Simulation summary

Task: estimate the r2SCAN+SOC result for the (100) surface of CuHfP2 (space group P4/nmm) (10.6 Å film).
Answer: density of states within about 0.2 eV of the Fermi energy 0.327 states/eV per atom

Q: What does r²SCAN give for Co13V3 (space group Amm2) (remark: doubtful)?
A: The density of states within about 0.4 eV of the Fermi energy is 0.875 states/eV per atom, the spin polarisation in the vicinity of the Fermi level is -38.34 % and the highest spin magnetic moment among all atomic sites is 1.933 Bohr magnetons.

Task: estimate the HSE result for BiCaS2Br(110) (space group C2/m) (7.7 Å slab).
Answer: E_vac − E_CBM 3.63 eV

Task: estimate the HSE result for As incorporated on the Zn sublattice (As_Zn) in stannite-type ZnCu2SiTe4 (1/4 substitution).
Answer: calculated energy gap between occupied and unoccupied states 0.000 eV

Task: estimate the r²SCAN result for HfZrBi (space group I4mm).
Answer: cell volume per atom 23.2 A^3/atom

Q: What does r2SCAN+D3(BJ) give for a sheet of Ti2CF2 (space group P-3m1) (1 layer)?
A: The density of states within about 0.2 eV of the Fermi energy is 0.354 states/eV per atom.

Q: What does HSE give for RhKF6(11-20) (space group R-3) (3.7 Å slab)?
A: The total magnetic moment per atom is 0.25 Bohr magnetons per atom.

Task: estimate the r²SCAN result for the neutral Eu self-interstitial (Eu_i) in GaEuGe (space group P63/mmc) (36 atoms per supercell).
Answer: spin polarisation in the vicinity of the Fermi level 87.77 %, total spin moment per cell 90.52 Bohr magnetons and highest spin magnetic moment among all atomic sites 6.846 Bohr magnetons

Task: estimate the PBEsol+DMFT result for Co5Si (space group P4/mmm).
Answer: largest screened d-shell local moment in the paramagnetic phase 0.996 Bohr magnetons, largest instantaneous d-electron local moment 1.674 Bohr magnetons and ratio of the quasiparticle effective mass to the band mass 2.454

Q: What does r2SCAN+SOC give for a neutral S vacancy (V_S) in Bi2Lu2Cs2S (space group I4/mmm) (35-atom supercell, elemental reference states) (remark: doubtful: it includes the strain energy of another functional's geometry)?
A: The ΔEf is 4.79 eV.

Q: What does HSE give for ScBaAs(101) (space group P4/nmm) (15.9 Å slab)?
A: The work function Φ is 2.24 eV.

Q: What does PET-OMat-S (machine-learned potential) give for InRu2Y3 (space group P4/mmm)?
A: The elastic stiffness coefficient c44 is 35.51 GPa, the ν (Hill average) is 0.299, the polycrystalline longitudinal elastic wave velocity vl is 4.288 km s⁻¹, the shear sound speed (polycrystalline) is 2.296 km s⁻¹ and the Debye temperature ΘD from the average sound velocity is 271.7 K.

Q: What does HSE give for GaSrBa2(110) (space group P4/mmm) (14.5 Å slab) (remark: doubtful: it includes the strain energy of another functional's geometry)?
A: The specific surface energy is 0.38 J m-2.

Q: What does r²SCAN give for Mn incorporated on the Ti sublattice (Mn_Ti) (14-fold site) in ZnCo4Ti3 (space group R-3m) (1/12 substitution) (remark: doubtful)?
A: The density of states within about 0.4 eV of the Fermi energy is 0.443 states/eV per atom, the spin polarisation in the vicinity of the Fermi level is 42.36 %, the total spin moment per cell is 11.06 Bohr magnetons and the highest spin magnetic moment among all atomic sites is 3.381 Bohr magnetons.

Task: estimate the r2SCAN+D3(BJ)-ATM result for CuSrO6I (space group P312) (remark: doubtful).
Answer: calculated largest Eg near the Fermi energy 1.312 eV

Q: What does HSE give for Ni2YGe(10-10) (space group P63/mmc) (10.5 Å slab) (remark: doubtful: it includes the strain energy of another functional's geometry)?
A: The specific surface energy is 1.90 J m-2.

Task: estimate the N12 result for Al4CoY2Ge2 (space group I4/mmm).
Answer: density of states within about 0.2 eV of the Fermi energy 0.287 states/eV per atom

Task: estimate the r²SCAN result for Sb incorporated on the Sn sublattice (Sb_Sn) in SnPb4S4Se (space group C2) (1/5 substitution).
Answer: cell parameter a 7.398 Å, b 21.14 Å, c-axis length 4.276 Å and mean dopant–neighbour distance over the 6 closest atoms 2.860 Å

Q: What does PBEsol+DMFT give for CoIr(010) (space group Pnma) (8.4 Å slab)?
A: The largest screened d-shell local moment in the paramagnetic phase is 0.928 Bohr magnetons, the largest instantaneous d-electron local moment is 1.702 Bohr magnetons and the ratio of the quasiparticle effective mass to the band mass is 1.911.

Q: What does r2SCAN+SOC give for Zr3C2 (space group R-3m)?
A: The cell volume per atom is 15.7 A^3/atom.

Q: What does HSE give for Al incorporated on the Cd sublattice (Al_Cd) in CdNa6Ge2 (space group C2/m) (1/4 substitution)?
A: The density of states within about 0.4 eV of the Fermi energy is 0.182 states/eV per atom.

Q: What does GGA-PBEsol give for AgAu4Pd4(100) (space group I4/mmm) (8.4 Å slab)?
A: The work function Φ is 5.22 eV.

Q: What does PET-OMat-S (machine-learned potential) give for Sc5As4Se (space group I4/m)?
A: The isotropic shear modulus μ (Hill approximation) is 52.43 GPa, the aggregate Young's modulus Y (VRH) is 130.0 GPa, the elastic stiffness coefficient c11 is 174.6 GPa, the elastic stiffness coefficient c12 is 43.82 GPa, the elastic stiffness coefficient c13 is 29.55 GPa and the elastic stiffness coefficient c33 is 192.7 GPa.

Task: estimate the r2SCAN-L result for a neutral Ca vacancy (V_Ca) (12-fold site) in Zn2Au2Ca3Sb4 (space group P-3m1) (44-atom supercell, elemental reference states) (remark: doubtful: it includes the strain energy of another functional's geometry).
Answer: ΔEf 2.65 eV

Task: estimate the r²SCAN result for CuAuYSi2 (space group I-4m2).
Answer: cell parameter a 4.070 Å, c-axis length 10.23 Å, density 7.952 g cm⁻³, mean nearest-neighbor separation 2.532 Å and minimum nearest-neighbour distance 2.308 Å

Task: estimate the MACE-MPA-0 (machine-learned potential) result for Al4Au7PtHf4 (space group Imm2) (middle impurity pair).
Answer: pair association energy (negative favors association) -0.048 eV

Task: estimate the DFT-LDA result for HfCa5SrO8 (space group Immm) (remark: doubtful: it includes the strain energy of another functional's geometry).
Answer: mixing energy relative to Sr6HfO8 and Ca6HfO8 in the Fm-3m structure 14.91 meV/atom

Task: estimate the HSE result for Si incorporated on the B sublattice (Si_B) (site 3 of 4) in Ga2B4As3Sb3 (space group P3m1) (1/12 substitution) (remark: doubtful: it includes the strain energy of another functional's geometry).
Answer: substitution energy E_sub 1.27 eV

Task: estimate the PET-MAD-S 1.6 (machine-learned potential) result for Zn2Pt4Sc7Zr (space group R-3m) (long dopant–dopant distance).
Answer: pair association energy (negative favors association) 0.000 eV

Task: estimate the HSE03 result for ZnPdIr2Sc4 (space group R-3m).
Answer: density of states within about 0.4 eV of the Fermi energy 0.441 states/eV per atom

Task: estimate the HSEsol result for Sn3Cu2Au(11-20) (space group R-3) (7.3 Å slab) (remark: doubtful: it includes the strain energy of another functional's geometry).
Answer: specific surface energy 0.89 J m-2

Task: estimate the evGW@r2SCAN result for AlLiSe2 (space group I-42d).
Answer: calculated energy gap 4.81 eV
Experimentally, AlLiSe2 (Pna21) has a band gap of 3.6 eV (powder, optical band gap).